{"compound": "NiCo₃GeSi₃", "space_group": "R3, #146", "method": "SevenNet-l3i5 (machine-learned potential)", "Voigt–Reuss–Hill shear modulus [GPa]": 62.51, "Young's modulus (Voigt–Reuss–Hill average) [GPa]": 170.2, "single-crystal elastic constant C11 [GPa]": 295.3, "single-crystal elastic constant C12 [GPa]": 162.8, "single-crystal elastic constant C13 [GPa]": 156.7, "single-crystal elastic constant C33 [GPa]": 296.3}
{"compound": "GaInPSb", "space_group": "Pmm2, #25", "system": "(001) biaxial strain, ε = -2.4%", "method": "PW91", "remark": "without LO-TO splitting", "highest-frequency Γ mode without LO–TO splitting [1/cm]": 304}
{"compound": "NiScLaO₄", "space_group": "I4mm, #107", "method": "MACE-MPA-0 (machine-learned potential)", "volume per atom [A^3/atom]": 12.3}
{"compound": "SiV₂MoO₁₀", "system": "nanosheet, uniaxial strain of +3% in the sheet plane, transverse to the shortest primitive vector, no Poisson relaxation", "method": "PET-OMat-S (machine-learned potential)", "E_strain [meV/atom]": 2.787, "σ2D (uniaxial, tensile positive) [N/m]": 1.162}
{"compound": "GeSiO₄", "space_group": "Cmmm, #65", "system": "(100) biaxial strain, ε = -0.5%", "method": "GW (G0W0@PBEsol)", "computed Eg [eV]": 5.25}
{"compound": "Nb₂CO", "space_group": "P3m1, #156", "system": "cell parameters taken from Nb₂CN", "method": "r2SCAN meta-GGA", "D(E) averaged from about 0.2 eV below to about 0.2 eV above EF [states/eV per atom]": 0.311, "⟨vF⟩ [10⁵ m/s]": 2.771}
{"compound": "cubic perovskite RuBaO₃", "space_group": "Pm3̄m, #221", "method": "GGA-PBE", "volume per atom [A^3/atom]": 13.3, "observed": "RuBaO3 (R-3m): volume 13.78 Å³/atom (diffraction)"}
{"compound": "beta-SiC", "method": "r2SCAN meta-GGA", "remark": "doubtful: it includes the strain energy of another functional's geometry", "ΔE relative to P63mc (form 1) [meV/atom]": -0.07}
{"compound": "Al₂RhFe", "space_group": "Fm3̄m, #225", "method": "GGA-PBEsol", "⟨vF⟩ [10⁵ m/s]": 3.933, "Voigt–Reuss–Hill shear modulus [GPa]": 115.3, "Young's modulus (Voigt–Reuss–Hill average) [GPa]": 290.2, "single-crystal elastic constant C11 [GPa]": 331.1, "single-crystal elastic constant C12 [GPa]": 135.2, "single-crystal elastic constant C44 [GPa]": 128.5}
{"compound": "Ga₄CaBaO₈", "space_group": "Imm2, #44", "system": "(001) biaxial strain, ε = -1%", "method": "GGA-PBEsol", "volume per atom [A^3/atom]": 13.7, "observed": "unstrained Ga4CaBaO8 (Imm2): volume 14.01 Å³/atom (293 K, diffraction)"}
{"compound": "HfSi₂CGe₂", "space_group": "Cm, #8", "method": "r2SCAN meta-GGA", "mean first-shell distance at the Hf site [Å]": 2.193}
{"compound": "MoHfCN", "space_group": "P3m1, #156", "method": "DFT-LDA", "volume per atom [A^3/atom]": 10.5}